B2 CuSc [Pm-3m]; DFT-r2SCAN; mean atomic volume 17 Å^3/atom [experimental value: volume = 17.26 Å³/atom (diffraction)]
InSb2S4Cl [C2/m]; vdW-DF-cx; formation enthalpy -0.5 eV atom⁻¹
CrO4Sr [P21/c]; vdW-DF-cx; length of lattice vector a 6.707 Å; b 7.379 Å; c lattice constant 8.579 Å; unit-cell angle β 126.61 ° [experimental value: a = 7.065, b = 7.376, c = 6.741 Å (monazite-type, P21/n setting, powder XRD, on the paper's own axes)]
green phase BaCuO5Tm2; DFT-PBE (remark: of the electrons alone, at long wavelengths); refractive index 2.53; birefringence 0.542
PbTaSe2 [P-6m2]; rev-vdW-DF2; length of lattice vector a 3.457 Å; c lattice constant 9.430 Å [experimental value: a = 3.45, c = 9.35 Å (alpha phase, hexagonal, X-ray diffraction)]
OsSb2 [Pnnm]; r²SCAN-L; formation enthalpy 0.0 eV atom⁻¹ [experimental value: formation enthalpy = -22.2 kJ/mol, or -0.0767 eV/atom (powder, high-temperature direct synthesis calorimetry)]
MnPSe3 [R-3]; LAK; Mn spin moment 4.46 Bohr magnetons [experimental value: ordered moment = 4.74 μB (for Mn, 4.2 K, neutron powder diffraction)]
BaF4Mg [Cmc21]; revPBE; mean atomic volume 16 Å^3/atom [experimental value: volume = 14.53 Å³/atom (250 K, diffraction)]
spinel Co2O4Zn; r²SCAN+rVV10; binding energy per atom relative to free atoms 4.84 eV atom⁻¹
bixbyite-type S3Tm2; r²SCAN0; formation enthalpy -2.5 eV atom⁻¹
ZnAs [Pbca], on the r2SCAN structure; DD-RSH-CAM with spin-orbit coupling; computed minimum direct energy gap 1.34 eV
B3NaO5 [P21/c]; DFT-PBE; formation enthalpy -2.4 eV atom⁻¹ [experimental value: formation enthalpy = -2299.1 kJ/mol (monoclinic, 298 K)]
CuAl2-type FeGe2; B3LYP; length of lattice vector a 6.093 Å; c lattice constant 5.054 Å [experimental value: a = 5.911, c = 4.951 Å (CuAl2 type)]
CsSbSe2 [P21/c]; vdW-DF3-opt2; computed band gap 1.1 eV
EuBiW2O9 [Pnma]; DFT-PBEsol; length of lattice vector a 32.549 Å; b 5.664 Å; c lattice constant 3.941 Å [experimental value: a = 32.295, b = 5.652, c = 3.985 Å (293 K, diffraction, on the paper's own axes)]
I4SeTl6 [P4/mnc]; r²SCAN+rVV10, corrected for spin-orbit coupling; formation enthalpy -0.6 eV atom⁻¹ [experimental value: formation enthalpy = -609.7 kJ/mol, or -0.5745 eV/atom (298 K, EMF)]
rhombohedral Bi [R-3m]; r²SCAN+rVV10; polycrystalline shear modulus G 17.2 GPa; isotropic Young's modulus 44.3 GPa; orientation-averaged Poisson's ratio 0.288; second-order elastic constant C11 80.5 GPa; second-order elastic constant C12 25.3 GPa; second-order elastic constant C13 24.0 GPa [experimental value: shear modulus = 12 GPa, Young's modulus = 31.9 GPa (isotropic), Poisson's ratio = 0.33 (isotropic), C11 = 63.5 GPa (single crystal, 300 K), C12 = 24.5 GPa (4.2 K, ultrasonic pulse echo), C13 = 24.7 GPa (trigonal, single crystal, 298 K, adiabatic)]
O18Pb2Se5V3 [Pnma]; PBE0; V spin moment 0.70 Bohr magnetons
Nd10OSe14 [I41/acd]; SCAN; mean atomic volume 26 Å^3/atom [experimental value: volume = 25.10 Å³/atom (293 K, diffraction)]
zinc-blende AlP [F-43m]; RPBE (remark: of the electrons alone, at long wavelengths); refractive index 2.82; birefringence 0.000 [experimental value: refractive index = 3 (zincblende, 298 K)]
Cs3As [P63cm]; DFT-HSE06; length of lattice vector a 10.954 Å; c lattice constant 11.300 Å [experimental value: a = 10.783, c = 11.147 Å (293 K, diffraction)]
IrNa2O3 [C2/m]; vdW-DF-cx; length of lattice vector a 5.489 Å; b 9.479 Å; c lattice constant 5.584 Å; unit-cell angle β 109.47 ° [experimental value: a = 5.427, b = 9.395, c = 5.614 Å (monoclinic honeycomb, single crystal, x-ray diffraction, on the paper's own axes)]
monoclinic O49W18; vdW-DF3-opt2; net spin moment 0.0 μ_B/atom
rock salt CaTe; DFT-HSE06; second-order elastic constant C33 87.8 GPa; second-order elastic constant C44 20.0 GPa; second-order elastic constant C66 20.0 GPa
dolerophanite (Cu2O5S); B3LYP; Cu spin moment 0.72 Bohr magnetons [experimental value: ordered moment = 0.86 μB (monoclinic dolerophanite, for Cu, 1.5 K, neutron powder diffraction)]
FeNaO2 [Pna21]; BLYP; formation enthalpy -1.7 eV atom⁻¹ [experimental value: formation enthalpy = -698.3 kJ/mol, or -1.809 eV/atom (orthorhombic, 298 K)]
GeO4Zr [I41/a]; DFT-PBE; mean atomic volume 11 Å^3/atom [experimental value: volume = 10.41 Å³/atom (diffraction)]
CdI2-type FeI2; r²SCAN+U+rVV10; formation enthalpy -0.4 eV atom⁻¹ [experimental value: formation enthalpy = -24.2 kcal/mol, or -0.35 eV/atom (298 K)]
calcite-type BGaO3, r²SCAN-relaxed geometry; QSGW with the vertex; computed band gap 8.1 eV
double perovskite Cl6Cs2FeNa [Fm-3m]; vdW-DF3-opt2; length of lattice vector a 10.256 Å [experimental value: a = 10.278 Å (30 K, neutron powder diffraction)]
D022 Ni3V; OFR2; length of lattice vector a 3.484 Å; c lattice constant 7.108 Å [experimental value: a = 3.54, c = 7.22 Å (D0_22)]
BaO11V6 [P63/mmc]; r²SCAN+rVV10; V spin moment 1.36 Bohr magnetons